Calculated properties

compound & space group & system & method & remark & result & measured \\
\hline
HfSeS & P3m1, trigonal & - & rVV10 & - & highest Γ-point phonon frequency of the simulation cell 290.2 cm-1 & - \\
Ca2Zn2Sb2O & P63/mmc & - & PET-OMAD-S (machine-learned potential) & - & incompressibility 57 GPa & - \\
TiCaB$_{4}$ & P6/mmm, hexagonal & - & DFT-HSE06 & - & average DOS within approximately ±0.2 eV of the Fermi level 0.252 states/eV per atom; G$_{VRH}$ 181.8 GPa; VRH Young's modulus 409.7 GPa; elastic stiffness constant C$_{11}$ 498.0 GPa; elastic stiffness constant C$_{12}$ 50.50 GPa; elastic stiffness constant C$_{13}$ 50.39 GPa & - \\
Cd$_{3}$Ir$_{2}$Fe & P4/mmm, tetragonal & - & DFT-r2SCAN & not the ground state & magnetic moment 0.5 μ_B/atom & - \\
GaIn$_{3}$SbPAs$_{2}$ & Cm, monoclinic & - & DFT-r2SCAN & - & highest Γ-point phonon frequency of the simulation cell 311.1 cm-1; excess enthalpy over a mechanical mixture of Cm In$_{3}$GaP$_{2}$As$_{2}$ and Cm In$_{3}$GaSb$_{2}$As$_{2}$ 30.73 meV per atom & - \\
alpha-AgGaO2 & R-3m & -3% uniaxial strain along [0001], other dimensions held & DFT-HSE06 & - & calculated E$_{g}$ 2.3 eV & unstrained AgGaO2 (R-3m): optical gap 2.4 eV (powder, optical onset) \\
Ga3P2As & Pmn21 & - & PET-OMAD-S (machine-learned potential) & - & G$_{VRH}$ 42.64 GPa; VRH Young's modulus 107.1 GPa; Poisson's ratio from the Hill-averaged bulk and shear moduli 0.256; Vickers hardness predicted by an empirical model 6.439 GPa; longitudinal sound velocity v$_{l}$ (polycrystalline) 5.331 km/s; shear sound speed (polycrystalline) 3.053 km/s & - \\
Zr2TaSiC4 & P3m1 & +3% biaxial strain in the (11-20) plane, other dimensions held & DFT-r2SCAN & without LO-TO splitting & maximum zone-center phonon frequency (no LO-TO splitting) 697 cm-1 & - \\
GaBaSiF & P4/nmm, tetragonal & - & DFT-PBEsol & - & volume 21 Å3/atom & - \\
Cu$_{3}$Ir & I4/mmm, tetragonal & - & DFT-PBEsol & - & orientation-averaged ρλ product 12.62 10⁻¹⁶ Ω m²; resistivity–mean free path product in the basal plane 10.47 10⁻¹⁶ Ω m²; product of resistivity and electron mean free path along the c direction 21.42 10⁻¹⁶ Ω m²; Poisson's ratio from the Hill-averaged bulk and shear moduli 0.367; longitudinal sound velocity v$_{l}$ (polycrystalline) 4.783 km/s; shear sound speed (polycrystalline) 2.193 km/s & - \\
TaHf$_{3}$C$_{4}$ & Cmmm, orthorhombic & - & MACE-MPA-0 (machine-learned potential) & - & G$_{VRH}$ 224.5 GPa; VRH Young's modulus 543.5 GPa; Poisson's ratio from the Hill-averaged bulk and shear moduli 0.210; longitudinal sound velocity v$_{l}$ (polycrystalline) 6.839 km/s; shear sound speed (polycrystalline) 4.141 km/s; Debye temperature (elastic) 593.2 K & - \\
Sn$_{2}$Ge$_{4}$Se$_{2}$TeS$_{3}$ & Cm, monoclinic & - & DFT-r2SCAN & doubtful: it relaxed to a cell whose proportions differ from the given one's by over 8% & G$_{VRH}$ 14.67 GPa; VRH Young's modulus 37.46 GPa; highest Γ-point phonon frequency of the simulation cell 268.1 cm-1; excess enthalpy over a mechanical mixture of P3m1 SnGe$_{2}$SeTe$_{2}$ and P3m1 SnGe$_{2}$SeS$_{2}$ 16.32 meV per atom; Poisson's ratio from the Hill-averaged bulk and shear moduli 0.277; longitudinal sound velocity v$_{l}$ (polycrystalline) 3.067 km/s & - \\
Sc$_{2}$CuAgSe$_{4}$ & I$\bar{4}$2m, tetragonal & +0.75% uniaxial strain along [001] & DFT-r2SCAN & - & ⟨ε$_{⊥}$⟩ -0.290 % & - \\
ZrTaC2 & P4mm & - & MS2 & - & average DOS within approximately ±0.4 eV of the Fermi level 0.266 states/eV per atom & - \\
Al$_{2}$CaGe$_{2}$ & P$\bar{3}$m1, trigonal & on the lattice of YAl2Ge2 & DFT-PBEsol & - & average DOS within approximately ±0.2 eV of the Fermi level 0.183 states/eV per atom & - \\
Al$_{3}$InP$_{4}$ & P3m1, trigonal & +4.5% shear strain between [0001] and [1-100] & DFT-r2SCAN & - & ε(0) 10 & - \\
Ga$_{3}$CuP$_{2}$Te$_{2}$ & P$\bar{4}$m2, tetragonal & on the lattice of CuGa3P2Se2 & r²SCANh & - & calculated direct band gap 1.040 eV & - \\
SnIn$_{2}$CaO$_{6}$ & R3, rhombohedral & at 9 GPa & r²SCAN+SOC & - & calculated direct band gap 2.815 eV & - \\
Fr2Li3I2Br3 & C2/m & - & DFT-r2SCAN & - & electron band mass 0.33 m0 & - \\
Rb$_{2}$Ca$_{2}$SbBi & P4mm, tetragonal & - & DFT-r2SCAN & - & formation energy per atom -0.9 eV/atom & - \\
NaK$_{2}$H$_{3}$F$_{6}$ & C2/m, monoclinic & - & DFT-PBEsol & - & incompressibility 25 GPa & - \\
Ca$_{2}$OS & R$\bar{3}$m, rhombohedral & - & PBEsol+D3(BJ) & - & hole eff. mass (directional harmonic avg.) 0.596 m0 & - \\
Zn$_{2}$GeSiSb$_{3}$As & P1, triclinic & - & DFT-PBEsol & - & volume 26 Å3/atom & - \\
SnGe$_{4}$Si$_{7}$ & P3m1, trigonal & - & AM05+SOC & - & volume 22 Å3/atom & - \\
InSrCsBr$_{6}$ & P312, trigonal & - & LC-ωPBE+SOC & - & calculated E$_{g}$ 9.1 eV & - \\
tetragonal MoB & - & +1.6% biaxial strain in the (100) plane & DFT-r2SCAN & - & calculated E$_{g}$ 0.0 eV & unstrained MoB (α, I41/amd): band gap 0 eV (metallic, no gap) \\
beta-Nb$_{2}$N & - & - & DFT (LDA) & doubtful: it includes the strain energy of another functional's geometry & formation energy per atom -1.2 eV/atom & formation enthalpy -255.6 kJ/mol, or -0.8832 eV/atom (298.15 K, combustion bomb calorimetry) \\
VCa$_{2}$O$_{3}$ & Immm, orthorhombic & +0.8% uniaxial strain along [010] & HISS & - & maximum spin magnetic moment on a single atom 2.461 Bohr magnetons; strain energy per atom 0.626 meV per atom; applied uniaxial stress (σ > 0 for tension) 2.018 GPa & - \\
MgBaC$_{2}$O$_{6}$ & R$\bar{3}$, rhombohedral & - & DFT-PBEsol & - & electron band mass 1.01 m0 & - \\
Nb$_{2}$SrBaO$_{6}$ & Fm$\bar{3}$m, cubic & - & DFT-HSE06 & without LO-TO splitting & maximum zone-center phonon frequency (no LO-TO splitting) 726 cm-1 & - \\
AuLa$_{2}$Sr & P4mm, tetragonal & - & PBEsol+D3(BJ) & - & volume 30 Å3/atom & - \\
BN & F-43m & -0.5% uniaxial strain along [111] & DFT-HSE06 & - & calculated E$_{g}$ 5.9 eV & unstrained BN (zinc blende, F-43m): band gap 6.1 eV (indirect) \\